Calculated properties

Task: estimate the LDA result for an isolated sheet of HfS2Se2Zr (space group Cm) (1 layer).
Answer: valence band maximum below the vacuum level 5.99 eV

Task: estimate the HSE06@PBE result for an isolated sheet of BN (space group Fmm2) (1 layer).
Answer: computed lowest direct bandgap 6.120 eV
When BN (hexagonal (layered), P63/mmc) is measured, the smallest direct gap is 6.42 eV (film, 300 K, photocurrent excitation spectroscopy).